Simulation summary

formula  space group  system  functional  remark  highest optical phonon frequency at Γ [cm-1]  expt.
WC-type molybdenum monocarbide  -  +0.5% [0001] uniaxial strain  GGA-PBE  without LO-TO splitting  587  -
Pb₃NP  Pm3̄m  -  MACE-MPA-0 (machine-learned potential)  without LO-TO splitting  79  -
cubic sodium sulfide  -  (001) biaxial strain, ε = -0.5%  GGA-PBE  without LO-TO splitting  203  -
ordered Hg₀.₅Zn₀.₅Te  P4̄m2  same cell size and shape as CdZnTe₂  GGA-PBE  without LO-TO splitting  160  -
NaLaHf₂O₆  P4/mmm  -  MACE-MPA-0 (machine-learned potential)  without LO-TO splitting  789  -
delta-gallium selenide  P6₃mc  (0001) biaxial strain, ε = -1.2%  PBE+D3(BJ)  without LO-TO splitting  308  unstrained GaSe (ε, P-6m2): highest zone-centre phonon 308 cm⁻¹ (298 K, A1' mode, Raman)
Mo₄AlSe₈  R3m  -  PET-OMat-S (machine-learned potential)  doubtful; without LO-TO splitting  348  -
InSbSe₂Te  R3m  same cell size and shape as BiSbSe₂Te  SevenNet-0+D3(BJ) (machine-learned potential)  without LO-TO splitting  168  -
ferroelectric LiNbO3  R3c  -  GGA-PBEsol  without LO-TO splitting  877  LiNbO3 (R-3): highest zone-centre phonon 738 cm⁻¹ (powder, Raman scattering)
palladium(II) bromide  C2/c  [001], [010] shear strain component = +2.4%  PBE+D3(BJ)  without LO-TO splitting  260  -
hcp copper  -  -  r²SCAN  without LO-TO splitting  255  -
PdNi₃Ge₂Si₂  Pm  -  PET-OMat-S (machine-learned potential)  without LO-TO splitting  355  -
AgCuAl₃  P3m1  -  PET-OMat-S (machine-learned potential)  without LO-TO splitting  322  -
lanthanum copper oxyselenide  P4/nmm  (001)-plane biaxial strain: +2%, cell clamped out of plane  GGA-PBE  without LO-TO splitting  404  -
cesium chloride  Fm3̄m  same cell size and shape as RbCl  PBE+D3(BJ)  without LO-TO splitting  143  CsCl (Pm-3m): highest zone-centre phonon 101 cm⁻¹ (film, far-infrared transmission)
InGaN2  P-4m2  -  GGA-PBEsol  without LO-TO splitting  607  -
cesium tellurium chloride  Fm3̄m  same cell size and shape as Rb₂TeCl₆  GGA-PBEsol  without LO-TO splitting  286  unstrained Cs2TeCl6 (Fm-3m): highest zone-centre phonon 289 cm⁻¹ (single crystal, Raman)
Ag₃I₂Br  P6̄m2  -  GGA-PBE  without LO-TO splitting  105  -
FeSi-type ruthenium monosilicide  -  (001) biaxial strain, ε = +0.75%  CHGNet 0.3.0 (machine-learned potential)  without LO-TO splitting  197  -
indium suboxide  Pn3̄m  -  revPBE+D3(BJ)  without LO-TO splitting  309  -
Li₂HfN₂  P3̄m1  -  MS2  without LO-TO splitting  658  -
dicobalt phosphide  Fm3̄m  (001) biaxial strain, ε = +0.75%  PET-OMat-S (machine-learned potential)  without LO-TO splitting  394  -
K₂Ge₂Si₂O₇  P3̄m1  -  SevenNet-0 (machine-learned potential)  without LO-TO splitting  1018  -
Au₂InSb  P2₁/m  -  PET-OMat-S (machine-learned potential)  without LO-TO splitting  134  -
SnSSe  -  sheet, +2% biaxial strain in its plane  GGA-PBEsol  without LO-TO splitting  313  -
Zr₃VC₄  Pm3̄m  -  PET-OMat-S (machine-learned potential)  without LO-TO splitting  578  -
cubic zirconium carbide  -  at p = 15 GPa  LDA  without LO-TO splitting  497  ZrC (Fm-3m) at ambient pressure: zone-centre TO phonon 13 THz (zone-centre optical mode, TO and LO not distinguished)
Na3Au  Fm-3m  -  WC  without LO-TO splitting  166  -
rutile iron(II) fluoride  P4₂/mnm  +1% [001] uniaxial strain  GGA-PBE  without LO-TO splitting  467  unstrained FeF2 (P42/mnm): highest zone-centre phonon 496 cm⁻¹ (polarized Raman scattering at room temperature)
3C-SiC  F-43m  -1.5% uniaxial strain along [001]  MEAM (force field)  without LO-TO splitting  1152  unstrained SiC (3C (zinc blende), F-43m): highest zone-centre phonon 797.5 cm⁻¹ (292 K, FTIR reflectance)
MgZnO2  P4/mmm  +2% uniaxial strain along [100], other dimensions held  rigid-ion Morse (force field)  without LO-TO splitting  650  -
CuPt-ordered InGaAs2  R3m  +2.4% biaxial strain in the (0001) plane  PET-OMat-S (machine-learned potential)  without LO-TO splitting  228  -